{"compound": "Ru₂HgSi", "space_group": "No. 123", "system": "+2.4% uniaxial strain along [110]", "method": "PBEsol", "lattice constant a [Å]": 2.948, "lattice constant c [Å]": 6.728, "density [g/cm³]": 12.24, "mean distance to the nearest neighbour [Å]": 2.561, "shortest distance from Si to its first shell of neighbours [Å]": 2.457, "longest distance from Si to its first shell of neighbours [Å]": 2.512}
{"compound": "Hg₃SeTe₂", "space_group": "No. 44", "method": "PET-MAD-S 1.6 (machine-learned potential)", "lowest optical phonon at the zone centre (negative if imaginary) [cm⁻¹]": 20.05}
{"compound": "Al₃As₂Sb", "space_group": "No. 156", "system": "+0.5% biaxial strain in the (10-10) plane", "method": "PET-OMat-S (machine-learned potential)", "energy relative to the unstrained cell [meV/atom]": 0.495, "mean in-plane stress, positive in tension [GPa]": 0.611}
{"compound": "In₃P₂Sb", "space_group": "No. 119", "system": "at 1.5 GPa", "method": "PBEsol", "remark": "without LO-TO splitting", "top optical phonon [cm-1]": 307, "observed": "In3P2Sb (alloy, F-43m): highest zone-centre phonon 295 cm⁻¹ (film, room-temperature Raman scattering)"}
{"compound": "HfZr₂NbO₈", "space_group": "No. 21", "method": "TPSS", "calculated band gap [eV]": 0.00}
{"compound": "Y3BiO4Se2", "space_group": "Amm2", "system": "+1% biaxial strain in the (010) plane", "method": "r²SCAN", "energy relative to the unstrained cell [meV/atom]": 1.733, "mean in-plane stress, positive in tension [GPa]": 1.709}
{"compound": "BiSb₃Se₆", "system": "two-dimensional structure", "method": "PW91", "ionization energy [eV]": 5.52}
{"compound": "Al₃InN₄", "space_group": "No. 139", "method": "SCAN", "remark": "doubtful", "mean electron mass [m_e]": 0.33}
{"compound": "Fe2Co3PdNi2", "space_group": "Pmm2", "system": "+2.4% shear strain between [001] and [010]", "method": "PBE", "mean distance to the nearest neighbour [Å]": 2.488, "shortest distance from Co to its first shell of neighbours [Å]": 2.456, "longest distance from Co to its first shell of neighbours [Å]": 2.649}
{"compound": "Hf₂ZrSiO₈", "space_group": "No. 25", "method": "r²SCAN", "remark": "doubtful: it includes the strain energy of another functional's geometry", "energy of formation [eV/atom]": -3.29}
{"compound": "Rh3O4", "space_group": "Fd-3m", "system": "on the lattice of Co3O4", "method": "HSEsol", "calculated band gap [eV]": 0.00}
{"compound": "Ga₆Se₅S", "space_group": "No. 8", "method": "r2SCAN+rVV10", "remark": "doubtful: it includes the strain energy of another functional's geometry", "energy of formation [eV/atom]": -0.69}
{"compound": "Cu2CdSnO4", "space_group": "P-3m1", "system": "+3.6% biaxial strain in the (0001) plane, other dimensions held", "method": "PBEsol", "remark": "doubtful", "density of states within about 0.2 eV of the Fermi level [states/eV per atom]": 0.468, "energy relative to the unstrained cell [meV/atom]": 19.63}
{"compound": "Co2ScSi2", "space_group": "I4/mmm", "method": "PBE", "volume [Å³/atom]": 13.7}
{"compound": "KNbNCl", "space_group": "No. 187", "method": "PBEsol", "remark": "doubtful: the k-mesh, or the interpolation on it, may be too coarse", "density of states within about 0.2 eV of the Fermi level [states/eV per atom]": 0.546}
{"compound": "Sn₂FeNbO₆", "space_group": "No. 123", "method": "PBEsol", "lattice constant a [Å]": 3.931, "density [g/cm³]": 6.648, "mean distance to the nearest neighbour [Å]": 2.072, "longest distance from Fe to its first shell of neighbours [Å]": 1.966}
{"compound": "TiRu₂Al", "space_group": "No. 123", "method": "PBEsol", "density of states within about 0.2 eV of the Fermi level [states/eV per atom]": 0.627, "mean Fermi velocity [10⁵ m/s]": 3.874}
{"compound": "platinum monosilicide (PtSi)", "space_group": "No. 198", "method": "PBE", "density of states within about 0.2 eV of the Fermi level [states/eV per atom]": 0.259}
{"compound": "AuBiTe₂", "space_group": "No. 156", "method": "PET-OMAD-S (machine-learned potential)", "remark": "without LO-TO splitting", "top optical phonon [cm-1]": 131}
{"compound": "Mg₃ZnO₄", "space_group": "No. 221", "method": "revPBE+U+D4", "mean electron mass [m_e]": 0.28}
{"compound": "delta-TiH2", "space_group": "Fm-3m", "method": "PBEsol", "volume [Å³/atom]": 7.0, "observed": "volume 7.25 Å³/atom (diffraction)"}
{"compound": "wurtzite aluminium nitride", "method": "PET-MAD-S 1.6 (machine-learned potential)", "volume [Å³/atom]": 10.4, "observed": "volume 10.43 Å³/atom (diffraction)"}
{"compound": "AlB₂P₃", "space_group": "No. 187", "method": "HSE06", "calculated band gap [eV]": 0.00}
{"compound": "PdNiSi₂", "space_group": "No. 26", "method": "PBE", "energy of formation [eV/atom]": -0.51}
{"compound": "HfGe₃O₈", "space_group": "No. 47", "method": "MACE-MPA-0 (machine-learned potential)", "volume [Å³/atom]": 10.5}
{"compound": "Cs₂FeGaS₄", "space_group": "No. 5", "system": "+1.5% biaxial strain in the (001) plane", "method": "r²SCAN", "net moment [μB/atom]": 0.00}
{"compound": "Sn₂GeSiO₈", "space_group": "No. 82", "system": "+1.6% biaxial strain in the (110) plane, other dimensions held", "method": "MACE-MPA-0+D3(BJ) (machine-learned potential)", "energy relative to the unstrained cell [meV/atom]": 6.770, "mean in-plane stress, positive in tension [GPa]": 6.243}
{"compound": "CoFePt2Ni4", "space_group": "Pmmm", "method": "PBEsol", "density of states within about 0.2 eV of the Fermi level [states/eV per atom]": 1.211, "spin polarisation near the Fermi level [%]": -64.98, "largest spin moment on one atom [μB]": 2.907}
{"compound": "Fe₆CoPt", "space_group": "No. 123", "system": "-3% uniaxial strain along [110], other dimensions held", "method": "PBE", "mean distance to the nearest neighbour [Å]": 2.473, "shortest distance from Co to its first shell of neighbours [Å]": 2.450, "longest distance from Co to its first shell of neighbours [Å]": 2.450}
{"compound": "BaTeSe", "space_group": "No. 69", "method": "PET-OMat-S (machine-learned potential)", "remark": "without LO-TO splitting", "top optical phonon [cm-1]": 223}
{"compound": "OsSbSe", "space_group": "P21/c", "method": "LDA", "volume [Å³/atom]": 19.6}
{"compound": "PtRuGeSi", "space_group": "Pm", "method": "PBE", "remark": "doubtful", "density of states within about 0.2 eV of the Fermi level [states/eV per atom]": 0.161}